vanadium dioxide(R) | SevenNet-0 (machine-learned potential) | volume: 10.4 Å³/atom; vs experiment: volume = 9.77 Å³/atom (diffraction)
rhombohedral Cs2LiInCl6 (R-3m, no. 166), -1.6% biaxial strain in the (0001) plane | PET-OMAD-S+D3(BJ) (machine-learned potential) | volume: 25.2 Å³/atom; vs experiment: unstrained Cs2LiInCl6 (R-3m): volume = 28.02 Å³/atom (diffraction)
orthorhombic AlB5N4P2 (Amm2, no. 38), at 4.5 GPa | PBE+D3(BJ) | volume: 10.4 Å³/atom
monoclinic Cd3SeTe2 (Cm, no. 8) | PBEsol | volume: 32.1 Å³/atom
orthorhombic NbW3Te8 (Pmm2, no. 25) | rev-vdW-DF2 | volume: 25.7 Å³/atom
cubic indium suboxide (Pn-3m, no. 224) | PBEsol | volume: 21.0 Å³/atom
rhombohedral Ga2SeTe2 (R-3m, no. 166) | LDA | volume: 23.4 Å³/atom
cubic GaAl3N4 (P-43m, no. 215), -1% biaxial strain in the (001) plane | r²SCAN | volume: 10.6 Å³/atom
rhombohedral Rh3Cu3Ni2 (R-3m, no. 166) | SevenNet-l3i5 (machine-learned potential) | volume: 12.7 Å³/atom
hexagonal BaAlSi (P-6m2, no. 187) | PET-OMAD-S (machine-learned potential) | volume: 26.9 Å³/atom
orthorhombic sodium nitrite (Imm2, no. 44), -3.6% biaxial strain in the (100) plane | PBE+D4 | volume: 13.1 Å³/atom; vs experiment: unstrained NaNO2 (Imm2): volume = 13.00 Å³/atom (30 K, diffraction)
rhombohedral MgZnSi2O6 (R3, no. 146) | PBE | volume: 9.3 Å³/atom
alpha-quartz silica (P3_221, no. 154) | rigid-ion Morse (force field) | volume: 12.7 Å³/atom; vs experiment: volume = 12.58 Å³/atom (diffraction)
trigonal TiSnS3Se (P3m1, no. 156) | PBE+D3(BJ) | volume: 21.3 Å³/atom
tetragonal SrGa4 (I4/mmm, no. 139) | PBEsol | volume: 20.5 Å³/atom; vs experiment: volume = 21.19 Å³/atom (diffraction)
tetragonal yttrium niobate (P-4m2, no. 115) | SevenNet-0+D3(BJ) (machine-learned potential) | volume: 11.4 Å³/atom; vs experiment: YNbO4 (C2/c): volume = 12.36 Å³/atom (diffraction)